First-principles data

[r2SCAN] FePtCu (Imm2, orthorhombic): net magnetic moment μ = 1.18 μB per atom
[r2SCAN+rVV10] Na2PbCl4 (I4/mmm, tetragonal): net magnetic moment μ = 0.00 μB per atom
[r2SCAN] KAg2F2 (R-3m): net magnetic moment μ = 0.00 μB per atom
[PBE] SrGd2Mg2 (I4/mmm): net magnetic moment μ = 0.00 μB per atom
[r2SCAN+rVV10] C12N2Br2F8 (C2/c, monoclinic): net magnetic moment μ = 0.00 μB per atom
[r2SCAN] CeRhAs (F-43m): net magnetic moment μ = 0.00 μB per atom
[r2SCAN] Al3BP4O16 (I-4, tetragonal): net magnetic moment μ = 0.00 μB per atom
[r2SCAN] Li4Ni3Cu9 (R32): net magnetic moment μ = 0.00 μB per atom
[r2SCAN] LaF3 (R-3c, rhombohedral): net magnetic moment μ = 0.00 μB per atom
[r2SCAN+U] LiMnO3 (C2/m, monoclinic): net magnetic moment μ = 0.00 μB per atom
[r2SCAN] GdPb8Ge (Cmcm, orthorhombic): net magnetic moment μ = 0.00 μB per atom
[r2SCAN+rVV10] CaHgSn (P63/mmc): net magnetic moment μ = 0.00 μB per atom
[r2SCAN] LiMgPdSn-type VFeCoSi: net magnetic moment μ = 0.49 μB per atom; vs observed: VFeCoSi (alloy, Fm-3m): saturation moment per atom 0.525 μB (film, 10 K, saturation magnetisation)
[r2SCAN+rVV10] LiGaP2S6 (P-31c, trigonal): net magnetic moment μ = 0.00 μB per atom
[r2SCANh] AlP (Aem2, orthorhombic): net magnetic moment μ = 0.00 μB per atom
[r2SCAN] BaBeSiO4 (P63, hexagonal): net magnetic moment μ = 0.00 μB per atom
[r2SCAN] Cs2PdCl6 (Fm-3m, cubic): net magnetic moment μ = 0.00 μB per atom
[r2SCAN] LuScAg2Si2 (P-6m2): net magnetic moment μ = 0.00 μB per atom
[r2SCAN] Rb2BaS2 (P-3m1, trigonal): net magnetic moment μ = 0.00 μB per atom
[r2SCAN] (NH4)2B4O7·H2O (C2, monoclinic): net magnetic moment μ = 0.00 μB per atom
[r2SCAN+rVV10] OsC2O2Cl2 (C2/c, monoclinic): net magnetic moment μ = 0.00 μB per atom
[r2SCAN] NaPrMn2O6 (I4/mmm, tetragonal) (remark: 4f moments left out): net magnetic moment μ = 0.00 μB per atom
[r2SCAN+U] Bi4CuCoO8 (P-4, tetragonal): net magnetic moment μ = 0.00 μB per atom
[r2SCAN] Y3RuI3 (P21/m, monoclinic): net magnetic moment μ = 0.00 μB per atom